1. CCr2 in P-3m1, trigonal: r2SCAN (remark: without LO-TO splitting) highest Γ-point phonon frequency 708 cm-1
2. Pb2RuNbO6 (lead ruthenium niobium oxide) in P4/mmm, tetragonal: MACE-MPA-0 (machine-learned potential) average volume per atom 14 A^3/atom
3. 1T-titanium diselenide, under an applied pressure of 3 GPa: r2SCAN+D3(BJ) N(E) within ~0.2 eV of E_F 0.251 states/eV per atom, mean carrier speed at the Fermi energy 3.711 10⁵ m/s
4. CSi4 in C2/m, monoclinic: TPSS N(E) within ~0.2 eV of E_F 0.079 states/eV per atom
5. NiSnAs2 (nickel tin arsenide) in R3m, rhombohedral, [11-20] axis strained uniaxially by -1%: PET-OMAD-S (machine-learned potential) average volume per atom 22 A^3/atom
6. AgI6K2Sb in Fm-3m, cubic: PBEsol average volume per atom 41 A^3/atom
7. NbNiSi (niobium nickel silicide) in F-43m, cubic: PBEsol average volume per atom 15 A^3/atom
8. Pd-Ag-Cu-Sn compound Pd2Ag7Cu3Sn4 in Pm, monoclinic: PET-OMat-S (machine-learned potential) B_0 85 GPa
9. HgBiS2 (mercury bismuth sulfide) in P3m1, trigonal: rev-vdW-DF2 calculated bandgap energy 0.0 eV
10. Mo3S3Se3Te2W in Pm, monoclinic, (001)-plane biaxial strain: +3%: HSE06@PBE calculated bandgap energy 0.6 eV
11. ZrWC in P3m1: PET-OMat-S (machine-learned potential) G_Hill 88.78 GPa, VRH Young's modulus 232.7 GPa, single-crystal elastic constant C11 372.4 GPa, single-crystal elastic constant C12 112.7 GPa, single-crystal elastic constant C13 125.9 GPa, single-crystal elastic constant C33 368.3 GPa
12. ZnMn3Te4 (zinc manganese telluride) in P-3m1, trigonal, cell parameters taken from CdMn3Te4: PBEsol magnetic moment 1.5 μB per atom
13. Ce-Pd-Ga compound CePdGa6 in P4/mmm, tetragonal, (100)-plane biaxial strain: -3%: PBE calculated bandgap energy 0.0 eV
14. FHZn in F-43m, cubic: PW91 calculated minimum vertical band gap 2.113 eV
15. AgCo7O8 (silver cobalt oxide) in R-3m, rhombohedral: PBE+U (remark: doubtful) m_h* (harmonic average over directions) 1.376 m_e
16. Sr3CdFe2O6 (strontium cadmium iron oxide) in C2/m, monoclinic, (100)-plane biaxial strain: +1.6%: SCAN N(E) within ~0.4 eV of E_F 0.148 states/eV per atom, degree of spin polarisation around E_F -9.68 %, highest spin moment of any atom 3.487 μB
17. AlCNa3Se in Ima2, orthorhombic, (001)-plane biaxial strain: -2%: WC calculated minimum vertical band gap 0.994 eV
18. Sn2SbTaO6 in Pmm2: LDA average electron effective mass 0.53 m_e
19. monoclinic NaOH in P21/m, +2.25% biaxial strain in the (010) plane: PW91 average electron effective mass 0.49 m_e
20. FeIr3Ni3Ge in P4mm: PBE+rVV10L (remark: not the ground state) N(E) within ~0.2 eV of E_F 1.024 states/eV per atom, degree of spin polarisation around E_F 1.27 %, highest spin moment of any atom 2.547 μB
21. soda niter (sodium nitrate), [11-20] axis strained uniaxially by -1%: r2SCAN average volume per atom 12 A^3/atom; vs experimental value: unstrained NaNO3 (R-3c): volume 12.28 Å³/atom (diffraction)
22. TaTi4C5 (tantalum titanium carbide) in R-3m, rhombohedral, [0001] axis strained uniaxially by -1.5%: GFN1-xTB (tight binding) E_strained − E_unstrained 2.525 meV per atom, tension-positive uniaxial stress -5.429 GPa
23. Heusler GeMnNi2: MACE-MPA-0 (machine-learned potential) average volume per atom 12 A^3/atom
24. HfSnO4 (hafnium tin oxide) in P2/c, monoclinic: HSE06@PBE calculated minimum vertical band gap 5.214 eV
25. diindium triselenide (In2Se3), two-dimensional structure: MS2 CBM depth below vacuum 5.7 eV
26. TiHf2NbO8 (titanium hafnium niobium oxide) in Cmmm, orthorhombic: PBEsol highest spin moment of any atom 0.441 μB
27. Sr-Hg-Tl-In compound Sr2Hg4TlIn in R-3m, rhombohedral, [0001] axis strained uniaxially by -3.6%: PBEsol mean strain normal to the load axis 1.244 %
28. NbPPtSi in P4/nmm, tetragonal: optB88-vdW (remark: doubtful: it includes the strain energy of another functional's geometry) formation energy -0.3 eV/atom
29. GeN8Si5 in Cc, monoclinic, +6.75% [001]/[010] shear strain: HSE06@PBE calculated minimum vertical band gap 5.605 eV
30. B2 AuZn in Pm-3m, +3% shear strain between [001] and [110]: LDA N(E) within ~0.2 eV of E_F 0.229 states/eV per atom, mean carrier speed at the Fermi energy 15.23 10⁵ m/s, E_strained − E_unstrained 2.860 meV per atom, tangential stress 1.933 GPa
31. WGeO4 in I-4m2: PBE N(E) within ~0.2 eV of E_F 0.107 states/eV per atom
32. WGe2 in I4/mmm, +1% biaxial strain in the (100) plane, other dimensions held: CHGNet 0.3.0 (machine-learned potential) lowest optical phonon frequency at Γ (imaginary shown as negative) -98.98 cm-1